* HfNi6Al (P4/mmm): MACE-MPA-0 (machine-learned potential) arithmetic mean of the Voigt and Reuss shear moduli 90.69 GPa, modulus of elasticity (Hill average) 231.7 GPa, elastic stiffness constant C11 270.3 GPa, elastic stiffness constant C12 127.0 GPa, elastic stiffness constant C13 134.8 GPa, elastic stiffness constant C33 231.1 GPa
* zinc-blende cadmium oxide: DFT-r2SCAN arithmetic mean of the Voigt and Reuss shear moduli 15.65 GPa, modulus of elasticity (Hill average) 44.74 GPa, elastic stiffness constant C11 113.8 GPa, elastic stiffness constant C12 101.7 GPa, elastic stiffness constant C44 29.01 GPa, isotropic Poisson ratio (VRH) 0.429
* trigonal BaCu2GeO4 (P-3m1): MACE-MPA-0 (machine-learned potential) arithmetic mean of the Voigt and Reuss shear moduli 9.79 GPa, modulus of elasticity (Hill average) 27.62 GPa, elastic stiffness constant C11 44.31 GPa, elastic stiffness constant C12 35.76 GPa, elastic stiffness constant C13 52.95 GPa, elastic stiffness constant C33 203.3 GPa
* cubic carbon (C) (Fd-3m): GFN1-xTB (tight binding) arithmetic mean of the Voigt and Reuss shear moduli 508.3 GPa, modulus of elasticity (Hill average) 1156 GPa, elastic stiffness constant C11 1068 GPa, elastic stiffness constant C12 261.2 GPa, elastic stiffness constant C44 593.2 GPa, isotropic Poisson ratio (VRH) 0.137 [expt.: shear modulus = 533.4 GPa (diamond), Young's modulus = 1000 GPa (diamond, 298 K), C11 = 1076 GPa (diamond, single crystal, 293 K, ultrasonic), C12 = 124 GPa (diamond, single crystal, 298 K), C44 = 577 GPa (diamond, 293 K), Poisson's ratio = 0.069 (isotropic average of measured elastic constants)]
* fcc tin: PET-OMat-S (machine-learned potential) arithmetic mean of the Voigt and Reuss shear moduli 7.65 GPa, modulus of elasticity (Hill average) 21.76 GPa, elastic stiffness constant C11 52.05 GPa, elastic stiffness constant C12 43.83 GPa, elastic stiffness constant C44 11.58 GPa [expt.: Sn (I41/amd): Young's modulus = 49.9 GPa (cast); Sn (β (tetragonal), I41/amd): shear modulus = 20.6 GPa]
* orthorhombic AlHfLuNb (Pmm2): PET-OMat-S (machine-learned potential) arithmetic mean of the Voigt and Reuss shear moduli 22.60 GPa, modulus of elasticity (Hill average) 62.61 GPa, isotropic Poisson ratio (VRH) 0.385, longitudinal wave speed cL in a polycrystal 3.599 km/s, polycrystalline transverse sound velocity 1.557 km/s, ΘD (elastic) 189.6 K
* wurtzite gallium nitride: Stillinger-Weber (force field) arithmetic mean of the Voigt and Reuss shear moduli 105.7 GPa, modulus of elasticity (Hill average) 270.8 GPa, elastic stiffness constant C11 353.5 GPa, elastic stiffness constant C12 140.0 GPa, elastic stiffness constant C13 124.0 GPa, elastic stiffness constant C33 369.5 GPa [expt.: shear modulus = 120 GPa (isotropic average), Young's modulus = 295 GPa (nanoindentation), C11 = 390 GPa (wurtzite, single crystal, bulk), C12 = 145 GPa (wurtzite, single crystal, bulk), C13 = 106 GPa (wurtzite, single crystal, bulk), C33 = 398 GPa (wurtzite, single crystal, bulk)]
* rhombohedral magnesium germanium nitride (MgGeN2) (R-3m), with the lattice vectors of MgSnN2: PET-OMat-S+D3(BJ) (machine-learned potential) arithmetic mean of the Voigt and Reuss shear moduli 58.28 GPa, modulus of elasticity (Hill average) 139.7 GPa, elastic stiffness constant C11 193.7 GPa, elastic stiffness constant C12 52.71 GPa, elastic stiffness constant C13 -10.80 GPa, elastic stiffness constant C33 244.7 GPa
* orthorhombic Ge5SiSn4 (Imm2): MACE-MPA-0 (machine-learned potential) arithmetic mean of the Voigt and Reuss shear moduli 19.99 GPa, modulus of elasticity (Hill average) 53.30 GPa, isotropic Poisson ratio (VRH) 0.333, Vickers hardness (empirical model) 3.019 GPa, longitudinal wave speed cL in a polycrystal 3.902 km/s, polycrystalline transverse sound velocity 1.953 km/s
* monoclinic Bi2Cl8S2Zn3 (C2/m): PET-OMAD-S+D3(BJ) (machine-learned potential) arithmetic mean of the Voigt and Reuss shear moduli 16.15 GPa, modulus of elasticity (Hill average) 42.61 GPa, isotropic Poisson ratio (VRH) 0.319
* hexagonal AsKSn (P63mc): DFT-PBEsol arithmetic mean of the Voigt and Reuss shear moduli 16.81 GPa, modulus of elasticity (Hill average) 41.86 GPa, elastic stiffness constant C11 56.16 GPa, elastic stiffness constant C12 17.91 GPa, elastic stiffness constant C13 15.69 GPa
* monoclinic As4In5N (Cm): SevenNet-l3i5 (machine-learned potential) arithmetic mean of the Voigt and Reuss shear moduli 22.53 GPa, modulus of elasticity (Hill average) 58.87 GPa
* GaScSi2O7 (C2): MACE-MPA-0 (machine-learned potential) arithmetic mean of the Voigt and Reuss shear moduli 67.88 GPa, modulus of elasticity (Hill average) 177.3 GPa, isotropic Poisson ratio (VRH) 0.306, longitudinal wave speed cL in a polycrystal 7.985 km/s, polycrystalline transverse sound velocity 4.221 km/s, ΘD (elastic) 627.7 K
* monoclinic CO6Sn2 (C2): DFT-r2SCAN arithmetic mean of the Voigt and Reuss shear moduli 17.53 GPa, modulus of elasticity (Hill average) 44.20 GPa, isotropic Poisson ratio (VRH) 0.261, longitudinal wave speed cL in a polycrystal 3.188 km/s, polycrystalline transverse sound velocity 1.814 km/s
* trigonal CaGa2H2 (P-3m1): PET-OMat-S (machine-learned potential) arithmetic mean of the Voigt and Reuss shear moduli 31.30 GPa, modulus of elasticity (Hill average) 76.84 GPa, elastic stiffness constant C11 111.2 GPa, elastic stiffness constant C12 40.11 GPa, elastic stiffness constant C13 20.91 GPa, elastic stiffness constant C33 61.45 GPa
* zinc-blende SiGe (F-43m): DFT-PBE arithmetic mean of the Voigt and Reuss shear moduli 55.98 GPa, modulus of elasticity (Hill average) 134.1 GPa, E − E(R-3m) 3.48 meV per atom
* trigonal SSeZr (P3m1): PET-MAD-S 1.6+D3(BJ) (machine-learned potential) arithmetic mean of the Voigt and Reuss shear moduli 23.01 GPa, modulus of elasticity (Hill average) 57.11 GPa, elastic stiffness constant C11 128.8 GPa, elastic stiffness constant C12 25.53 GPa, elastic stiffness constant C13 10.58 GPa, elastic stiffness constant C33 38.46 GPa
* orthorhombic Cu2GaO4Sc (Imm2): SevenNet-0 (machine-learned potential) arithmetic mean of the Voigt and Reuss shear moduli 41.89 GPa, modulus of elasticity (Hill average) 114.0 GPa, isotropic Poisson ratio (VRH) 0.361, longitudinal wave speed cL in a polycrystal 6.106 km/s, polycrystalline transverse sound velocity 2.848 km/s, ΘD (elastic) 413.7 K
* cubic cadmium sulphide (F-43m): DFT-PBEsol arithmetic mean of the Voigt and Reuss shear moduli 17.83 GPa, modulus of elasticity (Hill average) 48.83 GPa, elastic stiffness constant C11 75.33 GPa, elastic stiffness constant C12 55.69 GPa, elastic stiffness constant C44 26.57 GPa [expt.: CdS (P63mc): Young's modulus = 42 GPa; CdS (hexagonal, P63mc): shear modulus = 15 GPa (293 K, polycrystal average from single-crystal data)]
* Nb2PtCu (P4/mmm): SevenNet-l3i5 (machine-learned potential) arithmetic mean of the Voigt and Reuss shear moduli 31.87 GPa, modulus of elasticity (Hill average) 90.20 GPa, elastic stiffness constant C11 190.1 GPa, elastic stiffness constant C12 183.4 GPa, elastic stiffness constant C13 148.2 GPa, elastic stiffness constant C33 258.2 GPa
* SbPbPO6 (P312): MACE-MPA-0 (machine-learned potential) arithmetic mean of the Voigt and Reuss shear moduli 51.46 GPa, modulus of elasticity (Hill average) 133.0 GPa, elastic stiffness constant C11 244.9 GPa, elastic stiffness constant C12 110.1 GPa, elastic stiffness constant C13 47.62 GPa, elastic stiffness constant C33 131.8 GPa
* tetragonal MnNi (P4/mmm), with the lattice vectors of IrMn: SevenNet-0 (machine-learned potential) arithmetic mean of the Voigt and Reuss shear moduli 12.42 GPa, modulus of elasticity (Hill average) 35.77 GPa, elastic stiffness constant C11 126.9 GPa, elastic stiffness constant C12 93.03 GPa, elastic stiffness constant C13 89.18 GPa, elastic stiffness constant C33 107.9 GPa
* GaB3PSb2As (Pm): PET-OMat-S (machine-learned potential) arithmetic mean of the Voigt and Reuss shear moduli 61.84 GPa, modulus of elasticity (Hill average) 151.5 GPa, isotropic Poisson ratio (VRH) 0.225, Vickers hardness (empirical model) 9.337 GPa, longitudinal wave speed cL in a polycrystal 5.730 km/s, polycrystalline transverse sound velocity 3.412 km/s
* hexagonal Pt2Re3V3 (P-6m2): PET-OMat-S (machine-learned potential) arithmetic mean of the Voigt and Reuss shear moduli 56.06 GPa, modulus of elasticity (Hill average) 156.3 GPa, elastic stiffness constant C11 305.4 GPa, elastic stiffness constant C12 207.1 GPa, elastic stiffness constant C13 195.9 GPa, elastic stiffness constant C33 419.7 GPa
* monoclinic Ge5Si (P2/m): GFN1-xTB (tight binding) arithmetic mean of the Voigt and Reuss shear moduli 34.51 GPa, modulus of elasticity (Hill average) 89.03 GPa, isotropic Poisson ratio (VRH) 0.290, Vickers hardness (empirical model) 5.211 GPa, longitudinal wave speed cL in a polycrystal 5.079 km/s, polycrystalline transverse sound velocity 2.763 km/s
* cubic Mg4O8SnZr (F-43m): MACE-MPA-0 (machine-learned potential) arithmetic mean of the Voigt and Reuss shear moduli 59.91 GPa, modulus of elasticity (Hill average) 156.7 GPa, elastic stiffness constant C11 188.6 GPa, elastic stiffness constant C12 109.2 GPa, elastic stiffness constant C44 78.90 GPa, isotropic Poisson ratio (VRH) 0.307
* trigonal S4SnV (P3m1): MACE-MPA-0+D3(BJ) (machine-learned potential) arithmetic mean of the Voigt and Reuss shear moduli 17.95 GPa, modulus of elasticity (Hill average) 47.55 GPa, elastic stiffness constant C11 121.0 GPa, elastic stiffness constant C12 39.17 GPa, elastic stiffness constant C13 13.19 GPa, elastic stiffness constant C33 63.33 GPa
* RuFe (Cmmm): SevenNet-l3i5 (machine-learned potential) arithmetic mean of the Voigt and Reuss shear moduli 80.35 GPa, modulus of elasticity (Hill average) 220.9 GPa
* HgMnS2 (P3m1): DFT (LDA) (remark: not the ground state) arithmetic mean of the Voigt and Reuss shear moduli 14.96 GPa, modulus of elasticity (Hill average) 41.86 GPa, elastic stiffness constant C11 90.67 GPa, elastic stiffness constant C12 61.92 GPa, elastic stiffness constant C13 52.89 GPa, elastic stiffness constant C33 106.9 GPa
* PtCoNi2B2 (Fmm2): MACE-MPA-0 (machine-learned potential) arithmetic mean of the Voigt and Reuss shear moduli 63.39 GPa, modulus of elasticity (Hill average) 175.8 GPa, isotropic Poisson ratio (VRH) 0.387, longitudinal wave speed cL in a polycrystal 5.544 km/s, polycrystalline transverse sound velocity 2.381 km/s, ΘD (elastic) 375.2 K
* orthorhombic AlGaIn2Sb4 (Pmm2): DFT-PBE (remark: doubtful) arithmetic mean of the Voigt and Reuss shear moduli 19.64 GPa, modulus of elasticity (Hill average) 50.87 GPa, isotropic Poisson ratio (VRH) 0.295, Vickers hardness (empirical model) 2.965 GPa, longitudinal wave speed cL in a polycrystal 3.648 km/s, polycrystalline transverse sound velocity 1.966 km/s
* RuIrGeSi (P21): PET-OMat-S (machine-learned potential) arithmetic mean of the Voigt and Reuss shear moduli 43.71 GPa, modulus of elasticity (Hill average) 119.2 GPa, isotropic Poisson ratio (VRH) 0.364, longitudinal wave speed cL in a polycrystal 4.247 km/s, polycrystalline transverse sound velocity 1.966 km/s, ΘD (elastic) 270.6 K